Q: What does r2SCAN give for K2Pb2Si2O7 in P-3m1?
A: The energy of formation is -2.33 eV per atom.

Q: What does HSE06 give for Sn3O4 in P21/c?
A: The calculated band gap is 2.69 eV.
Experimentally, Sn3O4 (P21/c) has a band gap of 2.61 eV (nanostructure, diffuse reflectance).

Task: estimate the r2SCAN+rVV10 result for the thallium bismuth titanium oxide TlBiTi2O6 in P4/mmm.
Answer: density 6.66 g/cm³, energy above competing phases 103 meV/atom and cohesive energy 5.59 eV/atom

Q: What does r2SCAN give for the thorium beryllium germanide Th2Be3Ge in P-6m2 (remark: the magnetic order is undecided)?
A: The largest atomic moment is 0.08 μB, the magnetisation is 0.07 T and the size of the spin polarisation at Fermi level is 9 %.

Q: What does r2SCAN+rVV10 with independent particles and G0W0's gap, where absorption reaches 1 per μm give for MgIn2SnP4 in I-4 (gap: G0W0, wavelength: 589, thickness: 500)?
A: The photon energy at which absorption reaches 1 per μm is 1.77 eV.

Q: What does PBE+U give for the lithium cobalt fluoride Li2CoF4 in C2/m?
A: The volume is 12.0 Å³ per atom.

Q: What does r2SCAN give for the aluminum tungsten oxide AlWO4 in C2/m?
A: The electronic permittivity is 5.28, the lowest optical vibration at Γ is 158 cm⁻¹, the highest vibration at Γ, with the longitudinal shift is 898 cm⁻¹ and the mean frequency of the polar vibrations is 248 cm⁻¹.

Q: What does phonons alone in PBEsol, at 300 K give for pyrite-type copper disulfide?
A: The mean free path of electrons at 300 K is 4.6 nm.

Q: What does PBEsol, at 300 K with vibrations give for Ir3Zn2Ge in P-3m1?
A: The volume at 300 K with vibrations by PBEsol is 13.64 Å³ per atom.

Task: estimate the HSE06 result for LuGaS2 in R3m.
Answer: calculated band gap 1.72 eV

Q: What does r2SCAN+rVV10 give for the lanthanum zinc antimonide LaZnSb2 in P4/nmm?
A: The volume is 26.1 Å³ per atom.

Q: What does r2SCAN+D4 give for bismuth bromide (BiBr3) in Cmcm?
A: The density-of-states mass of the electrons is 2.00 mₑ, the electrons' least distance to the next band, among the states near their edge is 0.00 eV, the electron mass in the lightest direction is 0.11 mₑ, the electron mass in the heaviest direction is 23.45 mₑ, the electrons' distance to the next band at their edge is 0.17 eV and the density-of-states mass of the holes is 1.77 mₑ.

Q: What does an independent-particle absorption spectrum (r2SCAN+rVV10, shifted to HSE06's gap) give for the rubidium cadmium fluoride Rb2CdF4 in I4/mmm (gap: HSE06, wavelength: 589, thickness: 500)?
A: The calculated height of the onset of absorption above the band gap is 1.27 eV, the spread of the onset of absorption between polarisations is 0.16 eV, the absorption coefficient at 589 nm is 0.00 per μm, the limiting solar efficiency of a film 500 nm thick is 0.0 %, the refractive index at 589 nm is 1.48 and the birefringence at 589 nm is 0.004.

Q: What does r2SCAN+rVV10 give for chalcopyrite silver indium telluride?
A: The calculated band gap is 0.56 eV.
As measured, it has a band gap of 0.95 eV (300 K, thermal gap).

Task: estimate the HSE06 result for HfP2S6 in Fdd2.
Answer: calculated band gap 3.24 eV

Task: estimate the r2SCAN result for the sodium strontium nitride NaSrN in P4/nmm.
Answer: electronic permittivity 6.32, lowest optical vibration at Γ 55 cm⁻¹, highest vibration at Γ, with the longitudinal shift 428 cm⁻¹, lowest polar vibration 55 cm⁻¹ and static birefringence 6.99